First-principles data

revPBE+D3 run on B2 NiGa (Pm-3m) finished: energy of formation = -0.46 eV per atom [observed: formation enthalpy = -89.7 kJ/mol, or -0.465 eV per atom (give or take 0.02, by high-temperature direct synthesis calorimetry)]
r2SCANh run on phenakite (Be2SiO4) (remark: of the electrons alone, at long wavelengths) finished: refractive index = 1.64, birefringence = 0.0146 [observed: refractive index = 1.654 (phenacite, at 589 nm, single listed index), size of the birefringence = 0.016 (phenakite, single crystal, at 589 nm)]
RPBE, Reuss's bound, as under hydrostatic pressure run on Tl3AsSe3 (R3m) (remark: it relaxed far from the starting structure) finished: bulk modulus = 2 GPa
r2SCAN0 run on LiFePO4 (Pnma) finished: energy of formation = -2.46 eV per atom [observed: formation enthalpy = -1616 kJ/mol, or -2.393 eV/atom (triphylite, 298 K)]
optB86b-vdW run on Ba2V4Te3O18 (C2/c) finished: volume = 14.9 Å³ per atom [observed: volume = 15.09 Å³/atom (293 K, diffraction)]
B3LYP run on Ta4AlC3 (P6_3/mmc) finished: energy of formation = -0.54 eV per atom
HSE06, corrected for spin-orbit coupling run on filled skutterudite CeOs4P12 finished: energy of formation = -0.75 eV per atom
PBE0 run on AlI3 (P2_1/c) finished: volume = 52.5 Å³ per atom [observed: volume = 41.17 Å³/atom (diffraction)]